First-principles data

We ran r²SCAN on ordered Sn0.4Si0.2Ge0.4 (R3m) (+1.2% biaxial strain parallel to (0001)) and found that its calculated VBM–CBM gap is 0.00 eV.
When manganese hydride (MnH2) (I4/mmm) is calculated with HSE06 (remark: not the ground state), the calculated VBM–CBM gap is 0.00 eV.
We ran r²SCAN on monteponite (CdO) (-1.6% biaxial strain parallel to (001)) and found that its calculated VBM–CBM gap is 0.00 eV. When unstrained CdO (Fm-3m) is measured, the band gap is 0.84 eV (100 K, thermoreflectance).
We ran DD-r²SCANH on κ-Al2O3 and found that its calculated VBM–CBM gap is 8.88 eV. In the lab, Al2O3 (α (sapphire), R-3c) shows a band gap of 8.8 eV.
When MnC2N2S2 (C2/m) (spins 120° spiral) is calculated with HSE06+D3(BJ), the calculated VBM–CBM gap is 3.58 eV. Experimentally, MnC2N2S2 (C2/m) has a band gap of 4.2 eV (powder, diffuse reflectance).
When tin platinum selenide (SnPtSe4) (Imma) is calculated with PBEsol, the calculated VBM–CBM gap is 0.21 eV.
We ran HSE03+SOC on beryllium copper telluride (BeCu3Te4) (P-43m) and found that its calculated VBM–CBM gap is 0.00 eV.
When thortveitite-type In2Ge2O7 (C2/m) (-3.6% biaxial strain in the (100) plane, other dimensions held) is calculated with HSE06, the calculated VBM–CBM gap is 4.35 eV. Experiment gives unstrained In2Ge2O7 (C2/m) a band gap of 4.43 eV.
When fcc Rh (-2% biaxial strain parallel to (110)) is calculated with HSE06, the calculated VBM–CBM gap is 0.00 eV. As measured, unstrained Rh (Fm-3m) has a band gap of 0 eV (a metal, no gap).
When HfCoGa5 intermetallic (P4/mmm) is calculated with HISS, the calculated VBM–CBM gap is 0.00 eV.
When Al4CN2S (I-42m) is calculated with HSE06, the calculated VBM–CBM gap is 1.82 eV.
When CrGa2O8Te (Cmmm) is calculated with PBEsol+U, the calculated VBM–CBM gap is 0.87 eV.
We ran HSE06 on ScHfCoNi intermetallic (F-43m) and found that its calculated VBM–CBM gap is 0.00 eV.
We ran r²SCAN+D4 on CO2 (Pnma) and found that its calculated VBM–CBM gap is 7.34 eV.
We ran r²SCAN on Ba3CdSn3Sr3Zn2 (Imm2) and found that its calculated VBM–CBM gap is 0.00 eV.
When BaPtO3 (P6322) is calculated with M06-HF, the calculated VBM–CBM gap is 10.50 eV.
When Ba2Pt4Sn3Bi (P-4m2) is calculated with r²SCAN, the calculated VBM–CBM gap is 0.00 eV.
We ran HSE06 on TiIrCu4 (F-43m) (-1.2% biaxial strain in the (001) plane) and found that its calculated VBM–CBM gap is 0.00 eV.
When GeI4Tl2 (I4/mmm) is calculated with HSE06, the calculated VBM–CBM gap is 0.94 eV.
We ran LDA on AgPd2Zn (Fm-3m) (started as Fm-3m) and found that its calculated VBM–CBM gap is 0.00 eV.
When HfSSe5Ti2 (P3m1) is calculated with HSE06+D3(BJ) (remark: doubtful), the calculated VBM–CBM gap is 0.40 eV.
We ran SCAN on titanium niobium silicide (TiNbSi4) (F222) (-2.4% strain applied along the [010] axis) and found that its calculated VBM–CBM gap is 0.00 eV.
We ran HSE06@PBE on ordered Na0.5Li0.5Sn2Cl5 (I422) and found that its calculated VBM–CBM gap is 3.63 eV.
We ran r²SCAN on copper gallium tin selenide (CuGaSnSe4) (I-4) (+2% biaxial strain parallel to (001)) and found that its calculated VBM–CBM gap is 0.82 eV. Experiment gives unstrained CuGaSnSe4 (tetragonal) a band gap of 1.42 eV.